Calculated properties

GGA-PBEsol run on Au₂BiSn [P6̄m2] finished: compression modulus = 90 GPa
rev-vdW-DF2 run on InLiO [P4/mmm] finished: compression modulus = 70 GPa
MACE-MPA-0 (machine-learned potential) run on CsSe2O6 [Fd-3m] finished: compression modulus = 99 GPa
PET-OMat-S (machine-learned potential) run on LiLaCdP₂ [Pmmm] finished: compression modulus = 58 GPa
GGA-PBE run on ordered Cd₀.₅Hg₀.₅S₀.₅Te₀.₅ [P3m1] finished: compression modulus = 39 GPa
GGA-PBEsol run on CdZnO2 [Pmc21] finished: compression modulus = 122 GPa
optB88-vdW run on SiGe [P63/mmc] finished: compression modulus = 62 GPa
r²SCAN run on TiRuTe [F4̄3m] finished: compression modulus = 158 GPa
SevenNet-l3i5 (machine-learned potential) run on ThBiSe [P4/nmm] finished: compression modulus = 73 GPa
PBE+D3(BJ) run on CdSe [Fm3̄m], relaxed from Pnma finished: compression modulus = 69 GPa [experimental value: bulk modulus 74 GPa (6-coordinate, high-pressure phase)]
PBE+D3(BJ) run on ordered In₀.₂₅Ga₀.₇₅Se₀.₅S₀.₅ [P3m1] finished: compression modulus = 32 GPa
PET-OMAD-S+D3(BJ) (machine-learned potential) run on ordered Hf₀.₇₅Ti₀.₂₅S₂ [P2/m] finished: compression modulus = 48 GPa
SevenNet-0 (machine-learned potential) run on ordered Cd₀.₇₅Zn₀.₂₅S [P4̄3m], using the Cd₃ZnSe₄ cell parameters finished: compression modulus = 25 GPa
GGA-PBE run on VWC2 [Pmm2] finished: compression modulus = 322 GPa
PET-OMat-S (machine-learned potential) run on PbSiGe₂ [P4̄m2] finished: compression modulus = 48 GPa
GGA-PBEsol run on YAl₄N₅ [I4/mmm] finished: compression modulus = 211 GPa
MACE-MPA-0 (machine-learned potential) run on Ga₃PAs₂ [P3m1] finished: compression modulus = 71 GPa
PET-OMat-S+D3(BJ) (machine-learned potential) run on NaLi5P2 [P3m1] finished: compression modulus = 42 GPa
GFN1-xTB (tight binding) run on wurtzite BAs [P63mc] finished: compression modulus = 156 GPa [experimental value: BAs (zinc blende, F-43m): bulk modulus 148 GPa]
PET-OMAD-S (machine-learned potential) run on ordered CdS₀.₃₇₅Se₀.₆₂₅ [P2/m] finished: compression modulus = 73 GPa
r²SCAN run on KSnPBr2 [P-6m2] finished: compression modulus = 31 GPa
DFT-LDA run on AgCuS [Cmcm] finished: compression modulus = 63 GPa
SevenNet-0 (machine-learned potential) run on BeHg₂ZnTe₄ [Pmm2] finished: compression modulus = 40 GPa
EAM (force field) run on Cu₂Co₅Ni [P4/mmm] finished: compression modulus = 161 GPa
LAK run on alpha-Sn [Fd-3m] finished: compression modulus = 36 GPa [experimental value: bulk modulus 42.6 GPa (α (diamond cubic))]
SevenNet-l3i5 (machine-learned potential) run on LuScTa₂O₈ [P2] finished: compression modulus = 160 GPa
GFN1-xTB (tight binding) run on ordered W₀.₅Mo₀.₅SSe [Pm] finished: compression modulus = 54 GPa
MACE-MPA-0 (machine-learned potential) run on Ti₃Ni₃Ge₂Si [P6̄] finished: compression modulus = 155 GPa
MACE-MPA-0 (machine-learned potential) run on GaP [F4̄3m], using the InP cell parameters finished: compression modulus = 17 GPa [experimental value: unstrained GaP (zincblende, F-43m): bulk modulus 88 GPa]
MACE-MPA-0 (machine-learned potential) run on RbCuTaN₂ [P4̄m2] finished: compression modulus = 52 GPa
PET-OMAD-S (machine-learned potential) run on Ga5P3AsSb [Cm] finished: compression modulus = 67 GPa
CHGNet 0.3.0 (machine-learned potential) run on Sr2NbSnO6 [P4/mmm] finished: compression modulus = 152 GPa